First-principles data

GFN1-xTB (tight binding) run on SnSi11 [P3m1] (remark: without LO-TO splitting) finished: top optical phonon = 466 cm-1
PBEsol run on LaHg2 [P6/mmm], -2% biaxial strain in the (0001) plane (remark: without LO-TO splitting) finished: top optical phonon = 131 cm-1
PBE run on alpha-CsCl, +1% equibiaxial strain in (001) (remark: without LO-TO splitting) finished: top optical phonon = 71 cm-1; vs experimental value: CsCl (Pm-3m): highest zone-centre phonon 101 cm⁻¹ (film, far-infrared transmission)
SevenNet-l3i5 (machine-learned potential) run on CuAuGa2Se4 [I-4] (remark: without LO-TO splitting) finished: top optical phonon = 215 cm-1